First-principles data

| crystal | space group | system | functional | remark | ionization energy [eV] | experimental value |
|---|---|---|---|---|---|---|
| (010)-oriented ordered Sc0.25Al0.75N surface | Cm | 8.0 Å film | GGA-PBEsol | - | 4.97 | - |
| rutile GeO2 | P42/mnm | (100) surface, 13.3 Å film | HSE06@PBE | - | 9.73 | - |
| BiSb3Te6 | Cm | sheet, 1 layer | LDA | - | 5.09 | - |
| MgAl2H8 | P-3m1 | sheet, 1 layer | PBE+D3(BJ) | - | 7.82 | - |
| Mo3Se2STe3 | - | atomically thin sheet | LDA | doubtful | 5.05 | - |
| In3PAs2 | Imm2 | (010) surface, 12.8 Å film | optB88-vdW | - | 5.11 | - |
| alpha-GeSe | Pnma | sheet, 1 layer | r²SCAN | - | 4.59 | GeSe (orthorhombic (GeS-type, Pnma)): ionisation energy = 5.47 eV (photoemission) |
| (0001)-oriented α-quartz silica surface | P3_221 | 9.1 Å film | GGA-PBEsol | - | 8.38 | SiO2 (amorphous): ionisation energy = 9.4 eV |